{"compound": "Nb4Mo3Pt", "space_group": "Pmmm", "system": "+4.5% biaxial strain in the (001) plane", "method": "MACE-MPA-0 (machine-learned potential)", "cell volume per atom [Å^3/atom]": 17.6}
{"compound": "Sr2AuAs (strontium gold arsenide)", "space_group": "Fm-3m", "method": "r2SCAN", "cell volume per atom [Å^3/atom]": 27.5}
{"compound": "LaIn2BiS4 (lanthanum indium bismuth sulfide)", "space_group": "P2/m", "method": "LMBJ", "directionally averaged hole effective mass (harmonic mean) [m₀]": 0.548}
{"compound": "AuCrO2 (gold chromium oxide)", "space_group": "R-3m", "method": "r2SCAN", "remark": "not the ground state", "frequency of the lowest Γ-point optical mode (negative values denote imaginary frequencies) [cm^-1]": 115.1}
{"compound": "TiNiCoAl", "space_group": "F-43m", "system": "at 8 GPa", "method": "r2SCAN", "calculated band gap [eV]": 0.00}
{"compound": "InGaAlP3 (indium gallium aluminum phosphide)", "space_group": "P3m1", "system": "+1.5% biaxial strain in the (0001) plane, other dimensions held", "method": "GFN1-xTB (tight binding)", "strain-induced change in total energy [meV per atom]": 5.002, "direction-averaged in-plane stress σ_ip (positive for tension) [GPa]": 2.257}
{"compound": "Zr-Ag-In-Al compound ZrAgInAl", "space_group": "Pmmm", "method": "HSE06", "frequency of the lowest Γ-point optical mode (negative values denote imaginary frequencies) [cm^-1]": 85.60}
{"compound": "Cu-Al compound Cu7Al", "space_group": "Fm-3m", "method": "PBEsol", "remark": "without LO-TO splitting", "ω_max(Γ) [cm^-1]": 319}
{"compound": "B2CSe", "space_group": "I-42d", "method": "RPA@r²SCAN", "formation enthalpy [eV/atom]": -0.03}
{"compound": "InAl3AsBi3", "space_group": "Amm2", "method": "PBEsol", "cell volume per atom [Å^3/atom]": 30.9}
{"compound": "NbS (niobium sulfide)", "space_group": "P-6m2", "method": "r2SCAN", "DOS near E_F (about ±0.2 eV) [states/eV per atom]": 0.606, "Fermi velocity averaged over the Fermi surface [10⁵ m/s]": 5.712}
{"compound": "half-Heusler TiPdGe", "method": "PBEsol+DMFT", "largest screened d-shell local moment in the paramagnetic phase [μB]": 0.034, "maximum instantaneous local moment of a d shell [μB]": 1.606}
{"compound": "Ca-Au-Ga compound Ca2AuGa", "space_group": "Fm-3m", "method": "PET-OMat-S (machine-learned potential)", "formation enthalpy [eV/atom]": -0.58}
{"compound": "B2Al2NAsP2", "space_group": "C2", "method": "HSE06", "maximum zone-centre vibrational frequency of the computational cell [cm^-1]": 833.7, "mixing energy relative to B2Al2NP3 and B2Al2NAs3 in the C2 structure [meV per atom]": -19.08}
{"compound": "InAl3N3As", "space_group": "R3m", "system": "-0.75% biaxial strain in the (0001) plane", "method": "MACE-MPA-0 (machine-learned potential)", "remark": "without LO-TO splitting", "ω_max(Γ) [cm^-1]": 711}
{"compound": "Zr2S (zirconium sulfide)", "space_group": "P63/mmc", "system": "+0.75% uniaxial strain along [0001]", "method": "GFN1-xTB (tight binding)", "frequency of the lowest Γ-point optical mode (negative values denote imaginary frequencies) [cm^-1]": 40.55}
{"compound": "wurtzite HgSe", "measured": "HgSe (F-43m): band gap 0.0 eV (zero-gap material)", "method": "WC", "calculated band gap [eV]": 0.00}
{"compound": "zincblende BAs", "measured": "refractive index 3.04 (at 908 nm, Fabry-Perot interference)", "method": "HSE06+BSE", "refractive index at λ = 589 nm from the Bethe–Salpeter equation": 3.353}
{"compound": "Fr2NaGaCl5F", "space_group": "I4mm", "method": "N12", "direction-averaged optical dielectric constant": 2.844, "directionally averaged long-wavelength refractive index": 1.686, "signed birefringence (n_ε − n_ω)": -0.025}
{"compound": "LuBiO2I2", "space_group": "P4mm", "method": "HSE06+D3(BJ)", "C13 [GPa]": 18.60, "C33 [GPa]": 40.67, "C44 [GPa]": 18.52, "Poisson's ratio (Voigt–Reuss–Hill average)": 0.227}
{"compound": "SrLaAgGe (strontium lanthanum silver germanide)", "space_group": "F-43m", "method": "MACE-MPA-0 (machine-learned potential)", "isotropic aggregate V_P [km s⁻¹]": 3.484, "transverse acoustic velocity v_T in polycrystalline form [km s⁻¹]": 1.934, "Debye characteristic temperature from elastic data [K]": 212.4}
{"compound": "RaS2 (radium sulfide)", "space_group": "C2/c", "system": "+1.6% biaxial strain in the (001) plane, other dimensions held", "method": "r2SCAN", "strain-induced change in total energy [meV per atom]": 3.669, "direction-averaged in-plane stress σ_ip (positive for tension) [GPa]": 1.107}
{"compound": "YSH", "space_group": "P-6m2", "system": "+0.8% biaxial strain in the (11-20) plane", "method": "DD-r²SCANH", "calculated band gap [eV]": 2.92}
{"compound": "Mg2ZrTiO6 (magnesium zirconium titanium oxide)", "space_group": "C2/m", "method": "rigid-ion Morse (force field)", "frequency of the lowest Γ-point optical mode (negative values denote imaginary frequencies) [cm^-1]": -98.89}